CsHgO<sub>2</sub>Rb (I4mm, no. 107) by AM05 -> average volume per atom 25.9 Å^3/atom
ordered Sr<sub>0.5</sub>Ca<sub>0.5</sub>RuP (Imma, no. 74) by optB88-vdW -> average volume per atom 22.7 Å^3/atom
Nb<sub>6</sub>TiZr<sub>2</sub> (Fmmm, no. 69), pressurized to 3 GPa by PBEsol -> average volume per atom 18.0 Å^3/atom
Ba<sub>2</sub>LaNbO<sub>6</sub> (R-3, no. 148) by r2SCAN -> average volume per atom 16.2 Å^3/atom [experiment: Ba2LaNbO6 (C2/m): volume = 16.10 Å³/atom (diffraction)]
CSn<sub>7</sub> (Pmm2, no. 25), +0.75% axial strain in the [001] direction by SevenNet-l3i5 (machine-learned potential) -> average volume per atom 30.0 Å^3/atom
OSc<sub>3</sub> (P6<sub>3</sub>22, no. 182) by SevenNet-0 (machine-learned potential) -> average volume per atom 17.5 Å^3/atom
In<sub>2</sub>Pd<sub>3</sub>Zn (P4/mmm, no. 123) by HSE06 -> average volume per atom 16.4 Å^3/atom
Cu<sub>4</sub>Sb<sub>2</sub>Sr (R-3m, no. 166) by HSE12s -> average volume per atom 20.1 Å^3/atom
AgRh<sub>5</sub> (P4/mmm, no. 123), pressurized to 4 GPa by SG4 -> average volume per atom 13.8 Å^3/atom
ordered Nb<sub>2</sub>Te<sub>0.5</sub>Se<sub>0.5</sub> (Imma, no. 74) by r2SCAN+D3(BJ)-ATM -> average volume per atom 20.8 Å^3/atom
CaCu (R-3m, no. 166) by rev-vdW-DF2 -> average volume per atom 26.1 Å^3/atom
TiMo2Al (Ama2) by EAM (force field) -> average volume per atom 16.9 Å^3/atom
Ag2Hg2P2Se7S (P1) by PET-OMAD-S+D3(BJ) (machine-learned potential) -> average volume per atom 22.3 Å^3/atom
ordered In<sub>0.25</sub>Ga<sub>0.75</sub>As<sub>0.25</sub>P<sub>0.75</sub> (R3m, no. 160) by PBEsol -> average volume per atom 22.0 Å^3/atom
CGe<sub>2</sub>Sn (R3m, no. 160), pressurized to 4 GPa by HSE06 -> average volume per atom 18.5 Å^3/atom
As<sub>2</sub>CoRhSr (I-4m2, no. 119) by PET-OMat-S (machine-learned potential) -> average volume per atom 19.4 Å^3/atom
As<sub>2</sub>La<sub>2</sub>O<sub>2</sub>PdZn (P-4m2, no. 115), +1.6% axial strain in the [100] direction by HSEsol+SOC -> average volume per atom 18.3 Å^3/atom
Li<sub>2</sub>Se<sub>3</sub>Sn<sub>2</sub> (C2/m, no. 12) by TPSS -> average volume per atom 24.6 Å^3/atom
CaF<sub>6</sub>LaNa (P3, no. 143) by LDA -> average volume per atom 12.5 Å^3/atom
CRhTi<sub>2</sub> (P6<sub>3</sub>/mmc, no. 194) by PBEsol -> average volume per atom 12.4 Å^3/atom
ScMnPb (P63/mmc) by r2SCAN -> average volume per atom 20.7 Å^3/atom
Se<sub>6</sub>Sn<sub>2</sub>Ti (C2/m, no. 12), -1% (001) biaxial strain by rVV10 -> average volume per atom 25.4 Å^3/atom
PtTa (P4/nmm, no. 129), +3% (100) biaxial strain by EAM (force field) -> average volume per atom 17.2 Å^3/atom
Ba<sub>2</sub>O<sub>6</sub>TaTi (Fm-3m, no. 225) by mBEEF -> average volume per atom 13.3 Å^3/atom